First-principles data

TaMo$_2$CN$_2$ (P$\bar{6}$m2)
functional: rVV10
V/N: 10.8 Å³ per atom

Cu2O (Pn-3m), at 15 GPa
functional: MACE-MPA-0 (machine-learned potential)
V/N: 12.0 Å³ per atom
measured: Cu2O (Pn-3m) at ambient pressure: volume = 12.97 Å³/atom (diffraction)

zinc-blende BeSe (F$\bar{4}$3m)
functional: GFN1-xTB (tight binding)
V/N: 17.0 Å³ per atom

antifluorite Li$_2$S
functional: DFT-LDA
V/N: 14.4 Å³ per atom
measured: volume = 15.62 Å³/atom (diffraction)

α-Ti (P63/mmc), at 15 GPa
functional: MEAM (force field)
V/N: 15.8 Å³ per atom
measured: Ti (P63/mmc) at ambient pressure: volume = 17.66 Å³/atom (diffraction)

CsCl-type MgAg, P = 5 GPa
functional: r2SCAN meta-GGA
V/N: 17.0 Å³ per atom
measured: MgAg (Pm-3m) at ambient pressure: volume = 16.85 Å³/atom (diffraction)

auricupride (AuCu$_3$)
functional: DFT (PBEsol)
V/N: 12.8 Å³ per atom
measured: volume = 13.08 Å³/atom (diffraction)

Ba$_2$TeS (P4/mmm)
functional: DFT (PBEsol)
V/N: 37.2 Å³ per atom

Li3Sb (Fm-3m), -1.6% uniaxial strain along [110]
functional: DFT (PBEsol)
V/N: 16.9 Å³ per atom
measured: unstrained Li3Sb (Fm-3m): volume = 17.75 Å³/atom (diffraction)

zinc-blende SiC
functional: PBE+D3(BJ)
V/N: 10.3 Å³ per atom
measured: volume = 10.35 Å³/atom (diffraction)

rock-salt RbI (Fm$\bar{3}$m), P = 4 GPa
functional: DFT (PBE)
V/N: 41.8 Å³ per atom
measured: RbI (Fm-3m) at ambient pressure: volume = 49.21 Å³/atom (diffraction)

GaAlN$_2$ (R3m), P = 3 GPa
functional: DFT (PBEsol)
V/N: 10.8 Å³ per atom

tetragonal BaNi2As2 (I4/mmm)
functional: DFT (PBE)
V/N: 20.7 Å³ per atom

TaSiC2 (P3m1)
functional: DFT (PBEsol)
V/N: 12.1 Å³ per atom

half-Heusler TiCoSb, (001) biaxial strain, ε = +1.2%
functional: DFT (PBEsol)
V/N: 16.7 Å³ per atom

antifluorite Na2S (Fm-3m)
functional: DFT (PBEsol)
V/N: 22.9 Å³ per atom
measured: volume = 23.39 Å³/atom (diffraction)

SiGe (P-6m2), -3.6% biaxial strain in the (10-10) plane
functional: r2SCAN meta-GGA
V/N: 20.1 Å³ per atom

C15 ZrMo$_2$ (Fd$\bar{3}$m), P = 2.5 GPa
functional: vdW-DF-C09
V/N: 17.7 Å³ per atom
measured: ZrMo2 (Fd-3m) at ambient pressure: volume = 17.92 Å³/atom (diffraction)

rock-salt ZrB
functional: MACE-MPA-0 (machine-learned potential)
V/N: 14.9 Å³ per atom

B2 MgTl
functional: r2SCAN meta-GGA
V/N: 24.0 Å³ per atom
measured: volume = 23.88 Å³/atom (diffraction)

CoGe (Pm$\bar{3}$m)
functional: DFT (PBEsol)
V/N: 12.0 Å³ per atom

zinc-blende CuCl (F-43m)
functional: PET-OMAD-S (machine-learned potential)
V/N: 18.5 Å³ per atom
measured: volume = 19.90 Å³/atom (diffraction)

tetragonal PbTiO$_3$
functional: DFT (PBEsol)
V/N: 12.7 Å³ per atom
measured: volume = 12.62 Å³/atom (298 K, diffraction)

rock-salt YS (Fm-3m)
functional: DFT-LDA
V/N: 19.9 Å³ per atom
measured: volume = 20.65 Å³/atom (diffraction)

zinc-blende HgSe (F-43m), at 6 GPa
functional: DFT (PBEsol)
V/N: 26.5 Å³ per atom
measured: HgSe (F-43m) at ambient pressure: volume = 28.15 Å³/atom (diffraction)

MgCdZnTe$_3$ (P3m1)
functional: DFT (PBEsol)
V/N: 31.8 Å³ per atom

CsCl-type AuZn
functional: vdW-DF
V/N: 17.2 Å³ per atom
measured: volume = 15.58 Å³/atom (diffraction)

MgHgS$_2$ (P$\bar{4}$m2), -2% strain applied along the [001] axis
functional: DFT (PBEsol)
V/N: 23.8 Å³ per atom

Hf$_2$Au (I4/mmm)
functional: DFT (PBEsol)
V/N: 19.8 Å³ per atom
measured: volume = 20.19 Å³/atom (diffraction)

D022 TiAl3 (I4/mmm), at 6 GPa
functional: DFT (PBE)
V/N: 15.2 Å³ per atom

MgCu2-type BaRh$_2$
functional: DFT (PBE)
V/N: 20.6 Å³ per atom

MgCu$_2$ (P6/mmm)
functional: WC
V/N: 13.9 Å³ per atom
measured: MgCu2 (Fd-3m): volume = 14.42 Å³/atom (diffraction)